Simulation summary

Compound, Symmetry, Case, Functional, Atomic volume [A^3/atom], measured
Li7NbO6, R3, +2% biaxial strain in the (0001) plane, PET-OMat-S (machine-learned potential), 9.7, -
Ni2Cu3, "C2/m, #12", -2% equibiaxial strain in (001), DFT-PBE, 11.3, -
β-tridymite SiO2, -, -1% equibiaxial strain in (11-20), PET-OMAD-S (machine-learned potential), 17.0, unstrained SiO2 (P63/mmc): volume = 15.23 Å³/atom (diffraction)
Mo4Mn9As, "P63/mmc, #194", -, DFT-PBE, 14.6, -
Ni2Co3Al3, "P4mm, #99", -, MACE-MPA-0 (machine-learned potential), 12.0, -
Zn3As2, Pn-3m, at 3 GPa, RPBE, 20.6, Zn3As2 (Pn-3m) at ambient pressure: volume = 19.61 Å³/atom (diffraction)
TaVS5, "I4mm, #107", at a pressure of 3 GPa, DFT-PBEsol, 29.4, -
HgCuSTe, "P3m1, #156", -, MACE-MPA-0 (machine-learned potential), 26.6, -